Kr in #225 (at 1.5 GPa) was studied in TASK, where its calculated direct gap Eg,dir equals 11.40 eV. Measurements on Kr (solid, Fm-3m) at ambient pressure find a band gap of 11.7 eV (from Wannier series limit, n=2 and 3 lines, optical exciton series).

LuPdAl in Pnma (+3% uniaxial strain along [001], other dimensions held) was studied in HISS, where its calculated electronic band gap equals 0.00 eV.

Within r2SCAN, Ru4Co2PdNi in Amm2 is found to have a total magnetic moment per atom of 0.73 Bohr magnetons per atom.

Within HSE06+D3, C10H6Se2 in P-1 (at 0.5 GPa) is found to have an average electron effective mass of 1.31 m0.

Within MS1, Ag₁₂In₃Bi in #229 (-3.6% uniaxial strain along [001]) (remark: doubtful: the k-mesh, or the interpolation on it, may be too coarse) is found to have an average DOS within approximately ±0.4 eV of the Fermi level of 0.297 states/eV per atom.

Within SevenNet-0 (machine-learned potential), MoP₂ in #191 is found to have an atomic volume of 13.3 Å^3/atom.

Within r2SCAN, Al7P6Sb in Cm (remark: doubtful) is found to have an average electron effective mass of 0.33 m0.

Co₂IrNi₃Ga₂ in #115 (+1.5% biaxial strain in the (001) plane) was studied in CHGNet 0.3.0 (machine-learned potential) (remark: doubtful: it relaxed to a cell whose proportions differ from the given one's by over 8%), where its E_strain equals 1.421 meV/atom and its mean in-plane stress (negative in compression) equals 1.221 GPa.

Within MACE-MPA-0 (machine-learned potential), IrCoGe₂Si₂ in #166 is found to have a Voigt–Reuss–Hill shear modulus of 33.99 GPa, a VRH Young's modulus of 95.25 GPa, an elastic stiffness coefficient c11 of 198.2 GPa, an elastic stiffness coefficient c12 of 131.0 GPa, an elastic stiffness coefficient c13 of 145.5 GPa and an elastic stiffness coefficient c33 of 209.8 GPa.

NaLa₂TaO₆ in #14 (+2.4% biaxial strain in the (100) plane) was studied in r2SCAN, where its lattice parameter a equals 5.646 angstrom, its unit-cell parameter b equals 6.114 angstrom, its cell parameter along the c axis equals 10.12 angstrom, its density equals 6.710 g/cm3, its nearest-neighbor distance averaged over all atoms equals 2.115 angstrom and its minimum distance from La to its nearest neighbors equals 2.380 angstrom.

Within PBEsol, ullmannite-type IrBiSe (+1.6% uniaxial strain along [111]) is found to have an average electron effective mass of 0.42 m0.

AlNbO₄ in #18 was studied in GW (G0W0 from r2SCAN), where its calculated direct gap Eg,dir equals 4.213 eV.

Within r2SCAN, YScN₂ in #12 (remark: doubtful) is found to have an average electron effective mass of 0.23 m0.

BaYFe2O5 in P4/mmm was studied in PBEsol+SOC (remark: doubtful: the k-mesh, or the interpolation on it, may be too coarse), where its average DOS within approximately ±0.2 eV of the Fermi level equals 0.380 states/eV per atom.

Within PET-OMAD-S (machine-learned potential), GeHfO₃ in #221 is found to have an atomic volume of 13.3 Å^3/atom.

Within EAM (force field), D022 TaAl₃ is found to have an elastic stiffness coefficient c11 of 116.1 GPa, an elastic stiffness coefficient c12 of 156.6 GPa, an elastic stiffness coefficient c13 of 92.47 GPa, an elastic stiffness coefficient c33 of 110.4 GPa and an elastic stiffness coefficient c44 of 33.24 GPa.

PtTiGeSi in P4mm was studied in PET-OMat-S (machine-learned potential), where its lowest optical phonon frequency at Γ (imaginary shown as negative) equals 111.1 1/cm.

UCu₂P₂ in #164 (+1.5% biaxial strain in the (10-10) plane) was studied in PBEsol (remark: doubtful), where its average DOS within approximately ±0.2 eV of the Fermi level equals 0.868 states/eV per atom, its maximum local spin moment equals 1.733 μB and its E_strain equals 5.472 meV/atom. When unstrained UCu2P2 (P-3m1) is measured, the ordered moment is 2 μB (for U).

InSO₃H in #2 was studied in HSE06, where its calculated direct gap Eg,dir equals 3.236 eV and its 50th-percentile optical transition energy equals 9.552 eV.

Within r2SCAN, Mg2ScNi9 in R-3m (+2% biaxial strain in the (0001) plane) is found to have a relative change in the (0001) interplanar spacing of -1.254 %.

FeIn₄ in #229 (spins parallel) was studied in rVV10, where its average DOS within approximately ±0.4 eV of the Fermi level equals 0.449 states/eV per atom, its spin polarization P close to the Fermi level equals 23.35 % and its maximum local spin moment equals 2.006 μB.

Within r2SCAN, K2NbVS4 in P-6m2 is found to have a Voigt–Reuss–Hill shear modulus of 49.81 GPa, a VRH Young's modulus of 122.6 GPa, an elastic stiffness coefficient c11 of 141.7 GPa, an elastic stiffness coefficient c12 of 49.65 GPa and an elastic stiffness coefficient c13 of 31.85 GPa.

Within r2SCAN, Sc₄AgZn₂In in #166 is found to have a formation enthalpy of -0.41 eV/atom.

FeMn₄Ni₄ in #139 was studied in PET-OMat-S (machine-learned potential) (remark: not the ground state; without LO-TO splitting), where its top zone-centre optical mode equals 273 1/cm.